Computed values

When AlB2P2As (space group I-4m2) (ε_[001] = +1.5%, uniaxial) is calculated with HSE06@PBE, the calculated energy gap is 1.16 eV. We ran GGA-PBEsol on stishovite (SiO2) (space group P42/mnm) and found that its calculated energy gap is 5.32 eV. When it is measured, the optical gap is 8.75 eV (single crystal, 290 K, optical absorption threshold).